Calculated properties

With DFT (r2SCAN), we obtain for Mg2ZnCdO4 (P-1) a calculated bandgap of 2.13 eV. Calculations on RuSn₂ (No. 140) (-1.6% uniaxial strain along [100]) with DFT-PBEsol yield a DOS within ~0.2 eV of EF of 0.619 states/eV per atom, a strain energy Es of 2.836 meV atom⁻¹ and a stress along the uniaxial loading direction (positive for tension) of -2.939 GPa. Calculations on chloranil (C₆Cl₄O₂) with rev-vdW-DF2 yield a calculated minimum direct band gap of 1.513 eV. With DFT (r2SCAN), we obtain for LaScAl₂O₆ (No. 123) a me* of 0.83 m₀. Calculations on TiVB₆ (No. 8) with DFT-PBEsol yield a volume of 7.9 Å^3/atom. Calculations on PbMgF4 (Cmcm) with rev-vdW-DF2 yield a me* of 0.74 m₀. Calculations on InGaAsSb (No. 123) (at 1.5 GPa) with r2SCAN+rVV10 yield a DOS within ~0.2 eV of EF of 0.520 states/eV per atom and a mean Fermi velocity ⟨vF⟩ of 8.442 10⁵ m/s. Calculations on RbVBr₆ (No. 216) (on the lattice of CsVBr6) with GW (G0W0@r2SCAN) yield a calculated minimum direct band gap of 2.345 eV and a median ħω of optical transitions of 4.979 eV. With PBEsol+SOC, we obtain for CuFe₂Se₄ (No. 12) a highest atom-resolved orbital moment mL in absolute value of 0.088 μ_B. Calculations on NaAu3MnTe4 (P-43m) with DFT (r2SCAN) yield an E_f of -0.27 eV/atom. Calculations on Fe₃In₂ (No. 166) with MACE-MPA-0 (machine-learned potential) yield a volume of 16.4 Å^3/atom. With DFT (r2SCAN), we obtain for LaNiRuGe₂ (No. 129) a crystallographic density Dx of 8.296 g/cm^3, a nearest-neighbor distance averaged over all atoms of 2.603 Å, an a of 4.278 Å, a unit cell dimension c of 9.711 Å and an average first-shell bond length around the Ge site of 2.451 Å. Calculations on Ag₃Ga₂AlSeS₅ (No. 1) with DFT (r2SCAN) yield an E_f of -0.71 eV/atom. Calculations on YGe₂ (No. 63) with DFT (LDA) (remark: doubtful: it includes the strain energy of another functional's geometry) yield an E_f of -0.70 eV/atom. Calculations on Ca₂AlGaN₂ (No. 99) with hybrid DFT (HSE06) (remark: doubtful: the k-mesh, or the interpolation on it, may be too coarse) yield a DOS within ~0.2 eV of EF of 0.110 states/eV per atom. With DFT (r2SCAN), we obtain for Rh₇Ag (No. 225) a volume of 14.1 Å^3/atom. With r2SCAN+D3(BJ), we obtain for C₆H₈N₈O₈ (No. 12) (at 1.5 GPa) a volume of 8.8 Å^3/atom. Experimentally, C6H8N8O8 (C2/m) at ambient pressure has a volume of 9.69 Å³/atom (294 K, diffraction). Calculations on Ca₂MgAg₄Zn₃ (No. 115) with hybrid DFT (HSE06) yield a bulk modulus B0 of 52 GPa. With DFT (r2SCAN), we obtain for Hf2NbSi2Ge (Cmmm) a crystallographic density Dx of 9.305 g/cm^3, a nearest-neighbor distance averaged over all atoms of 2.660 Å, an a of 3.784 Å, a unit cell dimension b of 4.790 Å, a unit cell dimension c of 11.40 Å and a mean distance d_avg of the 12 nearest atoms from the Nb site of 2.895 Å. Calculations on Ba₂MoWO₈ (No. 82) with DFT (r2SCAN) (remark: doubtful) yield a me* of 2.28 m₀. With DFT-PBEsol, we obtain for Ba₂FeO₅ (No. 107) (spins parallel) a volume of 15.8 Å^3/atom. With MACE-MPA-0 (machine-learned potential), we obtain for Co4NiPt3 (Cm) a bulk modulus B0 of 224 GPa. Calculations on Ba₂Al₂P₂O (No. 139) (on the lattice of Ba2Sc2P2O) with BLYP yield a DOS within ~0.2 eV of EF of 0.338 states/eV per atom. Calculations on Ba₂LaTaO₆ (No. 12) (+1% uniaxial strain along [100]) with DFT-PBEsol yield a volume of 15.9 Å^3/atom.